Calculated properties

When La6FeCoSn2 (space group I4mm) (-1% uniaxial strain along [100]) is calculated with GGA-PBEsol, the volume is 27.8 Å³/atom. When Ca3WO6 (space group P21/c) (+2.4% uniaxial strain along [100]) is calculated with r2SCAN meta-GGA, the volume is 13.1 Å³/atom. Experiment gives unstrained Ca3WO6 (P21/c) a volume of 12.91 Å³/atom (diffraction). When Cu2SnSe2Te (space group Imm2) is calculated with PET-MAD-S 1.6 (machine-learned potential), the volume is 25.0 Å³/atom. We ran r2SCAN meta-GGA on Cu2InSn (space group Pmc21) and found that its volume is 17.8 Å³/atom.